Calculated properties

compound, space group, case, experimental value, functional, remark, result
HgSc4As4Se, No. 160, +1.5% uniaxial strain along [11-20], -, revPBE0+SOC, -, computed smallest direct gap 2.805 eV
ordered Ge0.3Si0.7, No. 44, -, -, r2SCAN+rVV10, -, computed smallest direct gap 0.569 eV
ordered In0.75Ga0.25Se0.75S0.25, No. 8, at 2 GPa, -, mTASK, -, computed smallest direct gap 1.808 eV
full-Heusler TaFe2Al, -, -, -, DFT-LDA, -, computed smallest direct gap 0.234 eV
AlBAs2, No. 160, at 20 GPa, -, HSE06 hybrid DFT, -, computed smallest direct gap 1.746 eV
Cd5MgSTe5, No. 156, -, -, HSE06 hybrid DFT, -, computed smallest direct gap 1.320 eV
Sc3In3GaN7, No. 160, +1% biaxial strain in the (0001) plane, -, HSE03, -, computed smallest direct gap 1.864 eV
Cs4AuCuAs2, No. 12, at 8 GPa, -, DD-r2SCANH, -, computed smallest direct gap 1.568 eV
CSe2, No. 64, -, -, DFT-LDA, doubtful: it relaxed to a cell whose proportions differ from the given one's by over 8%, computed smallest direct gap 1.388 eV
KInSe2, No. 119, -, "KInSe2 (C2/c): optical gap = 2.71 eV (at an unstated temperature, from a Tauc plot of absorption, on a film)", r2SCANh, -, computed smallest direct gap 2.123 eV
Mg3Zn3SnO8, C2/m, -, -, HSE06 hybrid DFT, -, computed smallest direct gap 3.609 eV
ZrAs2O6F2, No. 164, -, -, DFT (PBEsol), -, computed smallest direct gap 3.777 eV
Sr2AuAs, Fm-3m, -, -, HSE06 hybrid DFT, -, computed smallest direct gap 1.066 eV
ordered K0.5Rb0.5HF2, No. 97, at 4 GPa, -, r2SCAN+D3(BJ)-ATM, -, computed smallest direct gap 8.285 eV
ordered Sc0.5In0.5N, No. 156, at 8 GPa, -, DD-RSH-CAM, -, computed smallest direct gap 2.816 eV
Zn6Te5S, No. 8, -, -, M05-2X, -, computed smallest direct gap 4.343 eV
GaAl2P3, No. 156, at 1.5 GPa, -, r2SCAN meta-GGA, -, computed smallest direct gap 2.621 eV
BeCdSi2As4, No. 82, -, -, DFT (PBEsol), -, computed smallest direct gap 1.148 eV
CdIn2GeN4, No. 121, -, -, HSE06 hybrid DFT, -, computed smallest direct gap 1.234 eV; hole mass (harmonic mean over directions) 0.301 m_e
ordered Cd0.75Zn0.25Se0.25Te0.75, No. 160, "-2.25% biaxial strain in the (10-10) plane, other dimensions held", -, DFT-LDA, -, computed smallest direct gap 0.251 eV
Y2SiMoO8, No. 82, on the lattice of Y2GeMoO8, -, HSE06 hybrid DFT, -, computed smallest direct gap 3.913 eV
Li4NI, R-3m, on the lattice of Li4NBr, -, HSE06 hybrid DFT, -, computed smallest direct gap 3.168 eV
CuBC4N4, No. 215, "-2.4% biaxial strain in the (001) plane, other dimensions held", -, HISS, -, computed smallest direct gap 5.722 eV
LaYO3, P3m1, -, -, DFT (PBEsol), -, computed smallest direct gap 4.340 eV
Al2BAs3, No. 156, at 4.5 GPa, -, HSE06 hybrid DFT, -, computed smallest direct gap 1.398 eV
GaAl2Sb3, No. 20, -, -, HSE06 hybrid DFT, -, computed smallest direct gap 1.560 eV
Cs3TaSeTe3, R3m, -, -, DFT-LDA, -, computed smallest direct gap 1.562 eV
InSbS3, Cmc21, +1.2% uniaxial strain along [010], -, PBE0, -, computed smallest direct gap 2.342 eV
NaTlTeSe4, No. 8, -, -, r2SCAN meta-GGA, -, computed smallest direct gap 1.017 eV
ordered BeSn0.5Si0.5P2, No. 82, -, -, HSE06 hybrid DFT, -, computed smallest direct gap 1.910 eV
AgCuGa2Se4, I-4, at 4 GPa, -, r2SCAN meta-GGA, -, computed smallest direct gap 0.796 eV
NaGaS2, No. 164, -, -, HSE12, -, computed smallest direct gap 3.294 eV